DFT results

Task: estimate the r2SCAN result for the Ge3Nb4V(1 0 1) surface in I4/mcm (11.2 Å thin film).
Answer: surface energy 2.05 J/m^2

Q: What does HSE06 give for FeNi2 in Cmcm?
A: The total magnetic moment per atom is 1.57 μB per atom.
Experimentally, FeNi2 (alloy, Fm-3m) has a saturation moment per atom of 1.444 μB (2 K, SQUID).

Q: What does r2SCAN give for Ba3MnNb2O9 in P-3m1?
A: The calculated widest band gap in the vicinity of the Fermi level is 1.118 eV and the calculated energy gap between occupied and unoccupied states is 1.118 eV.

Q: What does r²SCAN+rVV10 give for the CoNi3Pt2(10-10) surface in P-3m1 (4.6 Å thin film)?
A: The N(E) within ~0.2 eV of E_F is 0.985 states/eV per atom, the degree of spin polarisation around E_F is -64.16 % and the highest spin moment of any atom is 2.222 μ_B.

Task: estimate the r²SCAN+D3(BJ)-ATM result for a neutral In monovacancy (VIn) in F6GaIn in P-31c (48 atoms/cell).
Answer: net spin magnetic moment per cell 3 μ_B and highest spin moment of any atom 0.480 μ_B

Q: What does r²SCAN+D3(BJ) give for a sheet of Zr2NbSe6 in C2/m (1 layer)?
A: The ⟨d_NN⟩ is 2.644 Å, the vertical height h between the lowest and highest atoms is 3.224 Å, the lattice parameter a is 3.682 Å and the length of lattice vector b is 19.19 Å.

Q: What does LDA give for the BaBiY(1 0 0) surface in I4/mmm (9.8 Å thin film) (remark: doubtful: it includes the strain energy of another functional's geometry)?
A: The surface energy is 0.91 J/m^2.

Task: estimate the MACE-MPA-0 (machine-learned potential) result for Al3Ga2In2N7 in R3m.
Answer: bulk modulus B 160 GPa

Task: estimate the r²SCAN+D3(BJ) result for Cd substituting for Mo in Mo3Ir in Pm-3n (1 in 24).
Answer: substitution energy 1.42 eV

Q: What does r2SCAN give for a neutral Ge monovacancy (VGe) in GeSiSn2 in P-3m1 (32-atom supercell, referenced to the pure elements)?
A: The ΔE_f is 0.26 eV.

Task: estimate the r2SCAN result for Hf3In5 in Cmmm.
Answer: formation energy from the elements -0.20 eV per atom

Task: estimate the PBEsol result for C replacing B (CB) in hR24-B3W (on 1 of 24 sublattice sites).
Answer: substitution energy 1.43 eV